DFT results

compound & space group & system & theory & remark & result & measured \\
\hline
TiMo₃Se₂Te₆ & P3m1, No. 156 & uniaxially strained by +2% along [11̄00], zero transverse strain & HSE06 & - & computed band gap 0.00 eV & - \\
MgBeGe2P4 & I-4 & - & PET-OMAD-S (machine-learned potential) & without LO-TO splitting & highest zone-center phonon 539 cm⁻¹ & - \\
BeZnSi₂Sb₂P₂ & C2, No. 5 & - & r2SCAN & - & formation energy -0.12 eV per atom & - \\
InGaY₂N₄ & R3m, No. 160 & uniaxially strained by +3.6% along [112̄0] & PBEsol & doubtful & mean electronic relative permittivity 7.868; long-wavelength refractive index (mean over directions) 2.805 & - \\
Mg₄Zn₃O₇ & I4/mmm, No. 139 & (001) in-plane biaxial strain of -3% & PET-OMat-S (machine-learned potential) & - & volume 9.6 Å³ per atom & - \\
In2Al3P4Sb & Cm & - & PBEsol & - & formation energy -0.34 eV per atom & - \\
TaWSe₃S & Pm, No. 6 & (001) in-plane biaxial strain of -1.5% & r2SCAN+D3(BJ) & - & volume 20.0 Å³ per atom & - \\
Ca₂HgNSb & P4/mmm, No. 123 & - & PBEsol & without LO-TO splitting & highest zone-center phonon 414 cm⁻¹ & - \\
SnSi₂Ge₃ & I4̄m2, No. 119 & uniaxially strained by +2% along [001] & LC-ωPBE & - & computed smallest direct gap 5.343 eV & - \\
HfTaIn₄ & P4/mmm, No. 123 & (001) in-plane biaxial strain of +1% & MACE-MPA-0 (machine-learned potential) & - & lowest optical phonon at the zone centre (negative if imaginary) 53.65 cm⁻¹ & - \\
InGa4P2As3 & R3m & at 3 GPa & PET-OMAD-S (machine-learned potential) & without LO-TO splitting & highest zone-center phonon 379 cm⁻¹ & - \\
MgHfCuZn & F4̄3m, No. 216 & - & rev-vdW-DF2 & - & density of states within about 0.2 eV of the Fermi level 0.400 states/eV per atom; mean Fermi velocity 6.353 10⁵ m/s & - \\
TiSi₃C₄ & P4̄m2, No. 115 & at p = 4 GPa & PBEsol & - & volume 10.8 Å³ per atom & - \\
chalcopyrite AgAlSe2 & I-42d & -2% uniaxial strain along [100] & r2SCAN+D4 & - & computed smallest direct gap 1.830 eV & unstrained AgAlSe2 (chalcopyrite, I-42d): band gap 2.55 eV \\
CaGaAlSe₄ & Cmcm, No. 63 & - & r2SCAN & - & formation energy -1.23 eV per atom & - \\
Zr₂MoTiSi₄ & Pm, No. 6 & - & SCAN & - & density of states within about 0.2 eV of the Fermi level 0.483 states/eV per atom & - \\
Ta4V2C3 & P3m1 & on the lattice of Ta4Nb2C3 & r2SCAN+SOC & - & density of states within about 0.2 eV of the Fermi level 0.324 states/eV per atom & - \\
Ti₂Bi₅S₁₂ & C2/m, No. 12 & - & r2SCAN+rVV10 & - & formation energy -0.76 eV per atom & - \\
Hf₂InN & R3m, No. 160 & - & r2SCAN & - & resistivity times mean free path, ρλ (in the basal plane) 15.28 10⁻¹⁶ Ω m²; resistivity times mean free path, ρλ (along c) 23.24 10⁻¹⁶ Ω m²; energy relative to the P63/mmc structure 12.65 meV/atom & - \\
WCdInF₆ & P312, No. 149 & - & r2SCAN & doubtful: the cells may be in different spin or electronic states, so their differences needn't come from the stated change & formation energy -2.08 eV per atom & - \\
BiSI & P3m1, No. 156 & - & PET-OMat-S+D3(BJ) (machine-learned potential) & - & volume 31.8 Å³ per atom & BiSI (Pnma): volume 29.62 Å³/atom (diffraction) \\
CaScCu₂Si₂ & P3̄m1, No. 164 & - & SevenNet-0 (machine-learned potential) & - & volume 17.6 Å³ per atom & - \\
Sr3Sc2O6 & I4/mmm & +2.4% biaxial strain in the (001) plane & r2SCAN & - & mean in-plane stress, positive in tension 5.373 GPa & - \\
ordered Mg₀.₅Zn₀.₅S & I4̄2d, No. 122 & uniaxially strained by +1% along [110] & r2SCAN & - & computed smallest direct gap 3.352 eV & - \\
K₂InLiTeSe & I2₁2₁2₁, No. 24 & in the unit cell of K₂NaLiTeSe & r2SCAN & - & density of states within about 0.4 eV of the Fermi level 0.154 states/eV per atom & - \\
Sb2SnSe5 & P1 & -2.4% biaxial strain in the (001) plane & GW (G0W0 from HSE06) & - & computed smallest direct gap 2.556 eV & - \\
GeSn9 & R3m & - & PET-OMat-S (machine-learned potential) & - & bulk modulus 36 GPa & - \\
PRhF₆ & R3̄, No. 148 & - & PBEsol & - & electron effective mass 5.05 electron masses & - \\
Si2Ge3C & Imm2 & at 5 GPa & r2SCAN & - & lattice constant a 3.621 Å; lattice constant b 10.97 Å; lattice constant c 5.166 Å; density 4.630 g/cm³; mean distance to the nearest neighbour 2.112 Å; shortest distance from C to its first shell of neighbours 1.976 Å & - \\
Sr₃Ag₂Sn₂P₄ & P3̄m1, No. 164 & - & PBEsol & without LO-TO splitting & highest zone-center phonon 284 cm⁻¹ & - \\
Cu₂AlGaI₈ & C2, No. 5 & - & HSE06 & - & volume 40.3 Å³ per atom & - \\
Al₃B₂As₅ & Imm2, No. 44 & - & PET-MAD-S 1.6 (machine-learned potential) & - & shear modulus (Hill average) 61.52 GPa; Young's modulus (Hill average) 148.7 GPa; Poisson's ratio (Hill average) 0.209; Vickers hardness (empirical estimate) 9.290 GPa; longitudinal speed of sound in a polycrystal 6.323 km/s; transverse speed of sound in a polycrystal 3.836 km/s & - \\